Simulation summary

Gd₄Sc₄W₃MoO₂₄ [P1]
functional: HSE06
calculated least direct gap: 4.26 eV

AlSiCN [P3m1]
functional: r²SCAN
bulk modulus: 217 GPa

MgAl3NOF12 [P1]
functional: the Bethe-Salpeter equation for an X-ray absorption spectrum (on r²SCAN's bands)
remark: at one of O's 3 sites
cross-section at the first peak of the O K edge by the Bethe-Salpeter equation: 9.12 Mb

Sr₃AgHBrF₃ [Pmmn]
functional: r²SCAN
shear modulus: 16 GPa
Young's modulus: 41 GPa

Lu5Zr2TiN8 [P-3m1]
functional: r²SCAN
energy of formation: -1.9 eV per atom

alpha-cristobalite GeO₂
functional: r²SCAN
net moment: 0.0 μB per atom

Be₂SiS₄ [I4̄]
functional: r²SCAN+rVV10 with the gap of HSE06, with independent particles
highest principal long-wave refractive index: 2.32
energy of the single oscillator that stands for its dispersion: 7.8 eV

Si₁₆BC₁₄N [P4̄2m]
functional: r²SCAN
lattice thermal conductivity along a at 300 K by the Boltzmann equation in r2SCAN: 295.55 W/(m K)
lattice thermal conductivity along b at 300 K by the Boltzmann equation in r2SCAN: 295.55 W/(m K)
lattice thermal conductivity along c at 300 K by the Boltzmann equation in r2SCAN: 241.57 W/(m K)
free path beyond which half of the heat is carried at 300 K by the Boltzmann equation in r2SCAN: 465.0 nm
mean lattice thermal conductivity with one isotope of each element at 300 K by the Boltzmann equation in r2SCAN: 308.52 W/(m K)
share of the heat-carrying phonons' scattering that is by four-phonon collisions at 300 K by the Boltzmann equation in r2SCAN: 1.3 %

ZrPtPb [F-43m], temperature: 300
functional: derived from AMSET without the carriers' screening of phonons (r²SCAN's bands fitted to HSE06's, with spin-orbit coupling), and from the phonons' Boltzmann equation (r²SCAN)
peak figure of merit with holes at 900 K for the lattice scaled from 300 K: 0.95

HBO₂ [Cc]
functional: r²SCAN
shear modulus: 78 GPa
Young's modulus: 173 GPa

BeSi₄O₉ [Cccm], temperature: 300
functional: r²SCAN
lattice thermal conductivity in its best direction at 300 K by the Boltzmann equation in r2SCAN: 8.01 W/(m K)
mean lattice thermal conductivity with one isotope of each element at 300 K by the Boltzmann equation in r2SCAN: 6.66 W/(m K)
share of the heat-carrying phonons' scattering that is by four-phonon collisions at 300 K by the Boltzmann equation in r2SCAN: 15.4 %
free path beyond which half of the heat is carried at 300 K by the Boltzmann equation in r2SCAN: 66.3 nm
lattice thermal conductivity along a at 300 K by the Boltzmann equation in r2SCAN: 6.34 W/(m K)
lattice thermal conductivity along b at 300 K by the Boltzmann equation in r2SCAN: 5.59 W/(m K)

HgGeS [P2₁/m], temperature: 600, bands: hse06
functional: Boltzmann transport with scattering in proportion to the density of states (r²SCAN's bands fitted to HSE06's, with spin-orbit coupling)
Seebeck coefficient without doping at 600 K, with scattering in proportion to the density of states: -35 μV/K

Y5Si2B8 [P4/mbm]
functional: r²SCAN
calculated band gap: 0.0 eV

arsenolite (As₄O₆)
functional: r²SCAN+rVV10
bulk modulus: 15 GPa
measured: bulk modulus = 10.78 GPa (high-pressure XRD)

LuGaO₃ [P2₁/c]
functional: r²SCANh
static permittivity: 10

Be3MoN4 [Pmn21], (120) surface
functional: r²SCAN
surface energy: 1.1 J/m²

CaBi₂O₄ [R3̄m]
functional: HSE06+D3
calculated least direct gap: 3.51 eV
density: 6.98 g/cm³
energy above competing phases: 106 meV/atom

AlSiS₃ [Cmc2₁]
functional: the Bethe-Salpeter equation (on r²SCAN's bands)
binding energy of the lowest singlet exciton by the Bethe-Salpeter equation: 0.323 eV
height of the first bright exciton above the lowest singlet: 167 meV
separation of the lowest singlet from the first that isn't dark: 140 meV
total oscillator strength of the first bright exciton: 0.31 per nm³
best-polarised oscillator strength of the first bright exciton: 0.9 per nm³
height of the lowest singlet exciton above the lowest triplet: 103.7 meV

LiCa₄AlAs₄ [P2₁]
functional: r²SCAN
net moment: 0.0 μB per atom

Ta₃NbMo₂C₂N₄ [Pm]
functional: r²SCAN
bulk modulus: 353 GPa

Sc₂S₃ [C2/m]
functional: HSE06
calculated band gap: 1.7 eV
measured: Sc2S3 (Fddd): band gap = 2.53 eV (powder, diffuse reflection spectroscopy)

Si3O6At [C2/m]
functional: G0W0 from r²SCAN, before the exciton
calculated band gap by G0W0, before the exciton: 4.15 eV

CdIn₂SnP₄ [I4̄2m], (110) surface plane
functional: r²SCAN+rVV10
surface energy: 0.8 J/m²

MgAg₂Sb [I4/mmm]
functional: r²SCAN
volume: 20 Å³ per atom